scandium aluminate (space group Cm), -1.6% uniaxial strain along [100] / PBEsol / mean atomic volume 10.6 Å3/atom [experiment: unstrained ScAlO3 (Pnma): volume 9.30 Å³/atom (293 K, diffraction)]
ordered Sn₀.₅Si₀.₅O₂ (space group P2₁) / SevenNet-l3i5+D3(BJ) (machine-learned potential) / softest optical mode frequency at q = 0 (negative if unstable) 73.55 cm⁻¹
zincblende cadmium selenide / HSEsol / computed band gap 1.42 eV [experiment: band gap 1.71 eV (zinc blende)]
geikielite (magnesium titanate) (space group R3̄) / r2SCAN / mean atomic volume 10.2 Å3/atom [experiment: volume 10.26 Å³/atom (diffraction)]
NaCuH2Se2 (space group C2) / r2SCAN (remark: doubtful: it relaxed to a cell whose proportions differ from the given one's by over 8%) / electron band mass 0.51 m_e
titanium diselenide, nanosheet / LDA (remark: doubtful) / average DOS within approximately ±0.2 eV of the Fermi level 0.262 states/eV per atom
GeSc2SeTe3, sheet, +1% biaxial strain in its plane / LDA+SOC / computed band gap 0.00 eV
ordered CdSe₀.₇₅S₀.₂₅ (space group P4̄3m) / HSE06 / computed band gap 1.70 eV
ordered CdS₀.₄Se₀.₆ (space group I4̄m2) / HSE06 / computed band gap 1.62 eV
CaZnSeTe (space group R3m) / PBEsol / softest optical mode frequency at q = 0 (negative if unstable) 33.01 cm⁻¹ / average high-frequency dielectric constant 6.235 / orientationally averaged refractive index in the long-wavelength limit 2.497
Na2TaNbO6 (space group P4mm) / PBE (remark: doubtful) / directional harmonic mean hole mass ⟨1/mh*⟩⁻¹ 1.732 m_e
HfVC (space group P3m1) / MACE-MPA-0 (machine-learned potential) (remark: without LO-TO splitting) / ω_max(Γ) 472 cm⁻¹
Ca₂AlNbO₆ (space group P4/mmm) / MACE-MPA-0 (machine-learned potential) / softest optical mode frequency at q = 0 (negative if unstable) -72.21 cm⁻¹
V₂Sn₂S₇Se (space group Cm), no spin / PBE / mean atomic volume 22.8 Å3/atom
LaScB2O6 (space group R-3) / PBEsol / mean atomic volume 11.7 Å3/atom
hexagonal close-packed lithium / r2SCAN / average DOS within approximately ±0.2 eV of the Fermi level 0.452 states/eV per atom / average band velocity magnitude at EF 8.436 10⁵ m/s
La2YLuO6 (space group Cm) / SevenNet-l3i5 (machine-learned potential) / mean atomic volume 15.2 Å3/atom
Ca6Mg17Mn6 (space group Fm-3m) / PBE / largest on-site spin moment 3.750 μ_B
TiRuO4 (space group P-421m), +0.5% uniaxial strain along [001] / PBE (remark: without LO-TO splitting) / ω_max(Γ) 702 cm⁻¹
Mn2CoAgSb2 (space group R3m), on the lattice of Mn2CoCuSb2 / PBEsol / average DOS within approximately ±0.2 eV of the Fermi level 0.261 states/eV per atom / spin polarization around the Fermi energy 97.45 % / largest on-site spin moment 3.687 μ_B
ordered PtGe₀.₁₂₅Si₀.₈₇₅ (space group Pm) / PBEsol / mean atomic volume 15.1 Å3/atom
MgPbZn₄S₆ (space group R3m) / PBEsol / mean atomic volume 22.2 Å3/atom
Na₄MoWO₈ (space group F4̄3m), +1.2% uniaxial strain along [110] / MACE-MPA-0 (machine-learned potential) / strain energy per atom 0.428 meV/atom / stress along the uniaxial loading direction (positive for tension) 0.792 GPa
ordered Mg₀.₂Zn₀.₈O (space group C2/m), -0.5% biaxial strain in the (001) plane / r2SCAN+D4 / computed minimum direct band gap 2.408 eV [experiment: Mg0.2Zn0.8O (alloy, Fm-3m): smallest direct gap 4.73 eV (film, abstract says band gap)]